DFT results

* TaNbO5 (P21/m): HSE06@PBE calculated VBM–CBM gap 4.01 eV
* InAl2P2As (P3m1), (11-20) surface, 4.0 Å film: HSE06@PBE calculated VBM–CBM gap 2.70 eV
* 2H-GaP(10-10) surface, 10.0 Å thick layer: PBE+D3(BJ) calculated VBM–CBM gap 1.49 eV [measured: GaP (wurtzite, P63mc): band gap 2.13 eV (nanostructure, 4 K)]
* MoWO6 (P4mm): DFT (r2SCAN) calculated VBM–CBM gap 0.35 eV
* η2-AlCu(100) surface, 13.9 Å thick layer: DFT (PBE) calculated VBM–CBM gap 0.00 eV [measured: bulk AlCu (C2/m): band gap 0 eV (metallic, no gap)]
* beta-Si₃N₄: DFT (r2SCAN) calculated VBM–CBM gap 4.86 eV [measured: Si3N4 (amorphous): band gap 5.0 eV (298 K)]
* Al1 B3 N4, 2D sheet: HSE06@PBE calculated VBM–CBM gap 5.13 eV
* Cd3TeSe2 (Cmc21): DFT (PBE) calculated VBM–CBM gap 0.21 eV
* CsRbGe2Cl6 (Pm): HSE06@PBE calculated VBM–CBM gap 4.62 eV
* MgZn3O4 (Cm): PBE0@PBE calculated VBM–CBM gap 3.85 eV [measured: Mg0.25Zn0.75O (alloy, wurtzite, P63mc): band gap 3.8 eV (film, 300 K, optical absorption)]
* rock-salt MgS(001) surface, 10.4 Å thick layer: DFT (PBE) calculated VBM–CBM gap 2.96 eV
* Ce1 Te1, (001)-oriented film, thickness ~12 Å, N replacing the outermost Te atoms: DFT (PBEsol) calculated VBM–CBM gap 0.00 eV
* Mo2 S3 Se1 (C2/m): HSE06@PBE calculated VBM–CBM gap 1.18 eV [measured: Mo2 S3 Se1 (alloy, P63/mmc): optical gap 1.79 eV (1 layer, photoluminescence)]
* Mo1 O4 W1 (Cmmm): revPBE calculated VBM–CBM gap 0.00 eV
* Mg1 O2 Sn1 (Aem2), 2D sheet, 3L: rVV10 calculated VBM–CBM gap 1.26 eV
* Li4AgAuF10 (Amm2): HSEsol calculated VBM–CBM gap 1.92 eV
* Al1 B2 N3(11-20) surface (P3m1), 8.2 Å thick layer: revPBE+D3(BJ) calculated VBM–CBM gap 2.25 eV
* N2 O1 Si2, (110)-oriented film, thickness ~9 Å, Sb replacing the outermost N atoms: DFT (PBEsol) calculated VBM–CBM gap 0.66 eV
* Ga1 In1 O3 (R-3): DFT (PBEsol) calculated VBM–CBM gap 1.31 eV [measured: Ga1 In1 O3 (β-Ga2O3 type, C2/m): band gap 3.3 eV (approximate)]
* Cu1 N2 Rb1 Ti1 (P-4m2): hybrid DFT (HSE06) calculated VBM–CBM gap 1.89 eV
* In1 Te1 (P6₃/mmc), 2D sheet, 3L: hybrid DFT (HSE06) calculated VBM–CBM gap 1.25 eV [measured: In1 Te1 (P63/mmc): band gap 1.8 eV (film, 2 layers, scanning tunnelling spectroscopy)]
* Ga1 O3 Y1(001) surface (C2/m), 18.1 Å thick layer: HSE06@PBE calculated VBM–CBM gap 3.25 eV
* Na1 O2 Sb1 (C2/c): WC calculated VBM–CBM gap 1.34 eV
* Cd1 Hg1 Mg1 Te4 Zn1 (I-4): HSE06@PBE calculated VBM–CBM gap 1.67 eV